Within DFT (PBEsol), Cd4 S1 Se3 in Cm is found to have a density of 5.452 g/cm³, a mean distance to the nearest neighbour of 2.584 Å, a lattice constant a of 15.74 Å, a lattice constant b of 4.264 Å, a lattice constant c of 7.381 Å and a β of the conventional cell of 117.9 °.
LaNi₂Ge₂ (lanthanum nickel germanide) in I4/mmm was studied in DFT (PBEsol), where its density equals 7.900 g/cm³, its mean distance to the nearest neighbour equals 2.533 Å, its lattice constant a equals 4.157 Å, its lattice constant c equals 9.771 Å and its mean distance from the Ge site to its 5 nearest neighbours equals 2.418 Å. Measurements on it find a = 4.187, c = 9.918 Å (CeAl2Ga2 type).
Within DFT (PBEsol), In in I4/mmm is found to have a density of 7.449 g/cm³ and a mean distance to the nearest neighbour of 3.277 Å. Experimentally, it has a density of 7.29 g/cm³ (face-centred tetragonal, 293 K, X-ray diffraction).
Within DFT (PBEsol), B2 GaRu in Pm-3m is found to have a density of 10.62 g/cm³, a mean distance to the nearest neighbour of 2.589 Å, a lattice constant a of 2.989 Å and a mean distance from the Ga site to its 8 nearest neighbours of 2.589 Å. When GaRu (Pm-3m) is measured, a = 3.01 Å (diffraction).